| Compound | Symmetry | Case | Theory | Remark | Result | experimental value |
|---|---|---|---|---|---|---|
| SnZnS2 | P-3m1 | - | HSE06 | doubtful: it includes the strain energy of another functional's geometry | formation enthalpy -0.39 eV per atom | - |
| ordered Si<sub>0.5</sub>Ge<sub>0.5</sub> | Fmmm, orthorhombic | -0.5% (001) biaxial strain | r2SCAN | - | E<sub>strain</sub> 0.613 meV per atom; average in-plane stress (σ<sub>xx</sub> + σ<sub>yy</sub>)/2 (tensile > 0) -0.791 GPa | - |
| SnGe<sub>4</sub>C | I-4m2, tetragonal | - | PET-OMAD-S (machine-learned potential) | - | formation enthalpy 0.45 eV per atom | - |
| Lu<sub>2</sub>NS | R3m, rhombohedral | - | PBEsol | - | softest optical mode frequency at q = 0 (negative if unstable) 115.5 cm-1; basal-plane ρ<sub>e</sub>-ph at 300 K 21.90 μΩ-cm; phonon resistivity ρ<sub>ph</sub> parallel to c at T = 300 K 102.1 μΩ-cm; λ<sub>ep</sub> 0.347; electron mean free path at 300 K 5.980 nm | - |
| ZnCu3O4 | Pm-3m | - | PBEsol+DMFT | - | maximum PM-phase persistent d-shell moment 0.921 μB; maximum instantaneous local moment of a d shell 0.962 μB | - |
| TiInSb | P4/nmm, tetragonal | - | r2SCAN | - | mean atomic volume 21.8 Å^3/atom | - |
| La<sub>2</sub>CoNiO<sub>6</sub> | R-3, rhombohedral | - | optB88-vdW | doubtful: it includes the strain energy of another functional's geometry | mixing energy relative to LaNiO<sub>3</sub> and LaCoO<sub>3</sub> in the R-3c structure 11.84 meV per atom | - |
| ordered In<sub>0.2</sub>Al<sub>0.8</sub>N | R-3m, rhombohedral | +0.8% (0001) biaxial strain | PET-OMat-S+D3(BJ) (machine-learned potential) | - | mean atomic volume 9.2 Å^3/atom | - |
| ScNb<sub>2</sub>B<sub>4</sub> | Immm, orthorhombic | - | PBEsol | without LO-TO splitting | maximum zone-center phonon frequency (no LO-TO splitting) 742 cm-1 | - |
| Cu<sub>2</sub>Ag | Fd-3m, cubic | - | PBEsol | - | mean atomic volume 13.3 Å^3/atom | - |
| MoPt<sub>2</sub> | Immm, orthorhombic | - | BEEF-vdW | - | mean atomic volume 15.6 Å^3/atom | volume 15.06 Å³/atom (diffraction) |
| BaAuSi | P-6m2, hexagonal | - | r2SCAN | - | formation enthalpy -0.66 eV per atom | - |
| LuYO4 | Cm | - | OFR2 | - | electron effective mass 5.02 m_e | - |
| Mo<sub>2</sub>IrSi<sub>3</sub> | P4/mmm, tetragonal | - | HSE06 | - | softest optical mode frequency at q = 0 (negative if unstable) 36.15 cm-1 | - |
| Ca<sub>4</sub>AsSbO | I4mm, tetragonal | - | vdW-DF | - | computed minimum direct energy gap 1.491 eV | - |
| CdZrO3 | Pnma | - | LDA | doubtful: it includes the strain energy of another functional's geometry | formation enthalpy -2.78 eV per atom | - |
| WIr<sub>2</sub>Si<sub>2</sub> | P-3m1, trigonal | - | PBEsol | - | bulk modulus B<sub>0</sub> 242 GPa | - |
| La<sub>2</sub>InN | P6<sub>3</sub>/mmc, hexagonal | - | HSE06 | - | computed bandgap 0.00 eV | - |
| SnSi<sub>4</sub>Ge<sub>2</sub>C | Pm, monoclinic | -1% (001) biaxial strain | optPBE-vdW | - | mean atomic volume 19.9 Å^3/atom | - |
| Mg<sub>2</sub>Cd<sub>2</sub>Hg<sub>2</sub>TeS<sub>5</sub> | C2, monoclinic | +1.5% uniaxial strain parallel to [010] | HSE06 | - | a-axis length 5.932 Å; b 17.92 Å; unit-cell parameter c 5.931 Å; ρ<sub>calc</sub> 5.070 g/cm3; average nearest-neighbour interatomic distance 2.534 Å; minimum distance from Cd to its nearest neighbors 2.534 Å | - |
| Au2Cu3 | I4/mmm | at 12 GPa | LAK | - | computed bandgap 0.00 eV | - |
| Y2Sc3In2N7 | R3m | -4.5% biaxial strain in the (0001) plane | PET-OMat-S (machine-learned potential) | - | E<sub>strain</sub> 69.48 meV per atom; average in-plane stress (σ<sub>xx</sub> + σ<sub>yy</sub>)/2 (tensile > 0) -20.77 GPa | - |
| B2NP | P-4m2 | +2% uniaxial strain along [001] | HSE03 | - | computed minimum direct energy gap 1.228 eV | - |
| ordered Rb<sub>0.25</sub>K<sub>0.5</sub>Na<sub>0.25</sub>Cl | P2/m, monoclinic | - | LDA | - | electron effective mass 0.41 m_e | - |
| Sr<sub>2</sub>Bi<sub>2</sub>O<sub>2</sub>Te<sub>3</sub> | C2/m, monoclinic | - | HSE06 | - | bulk modulus B<sub>0</sub> 30 GPa | - |
| AlNbO<sub>4</sub> (aluminum niobate) | F-43m, cubic | - | PBEsol | doubtful | m<sub>h</sub>* (harmonic average over directions) 2.311 m_e | - |
| SrMgZn<sub>2</sub> | R-3m, rhombohedral | - | r2SCAN | - | softest optical mode frequency at q = 0 (negative if unstable) 76.17 cm-1; basal-plane ρ<sub>e</sub>-ph at 300 K 15.74 μΩ-cm; phonon resistivity ρ<sub>ph</sub> parallel to c at T = 300 K 44.02 μΩ-cm; λ<sub>ep</sub> 0.490; electron mean free path at 300 K 7.141 nm | - |
| WTiSi<sub>3</sub>C<sub>5</sub> | P3m1, trigonal | - | HSE06 | - | formation enthalpy 0.05 eV per atom | - |
| GaVO<sub>4</sub> (gallium vanadate) | I-4, tetragonal | - | PBEsol+U | - | mean atomic volume 18.5 Å^3/atom | - |
| Ta<sub>2</sub>ZrMoP<sub>4</sub> | P3m1, trigonal | - | PET-MAD-S 1.6 (machine-learned potential) | - | softest optical mode frequency at q = 0 (negative if unstable) 98.33 cm-1 | - |
| Zr2Ru3Sn | P-3m1 | - | PBEsol | without LO-TO splitting | maximum zone-center phonon frequency (no LO-TO splitting) 219 cm-1 | - |
| ZrGeO<sub>4</sub> (zirconium germanate) | I4<sub>1</sub>/a, tetragonal | -1.5% (001) biaxial strain | PBEsol | - | computed minimum direct energy gap 4.268 eV | - |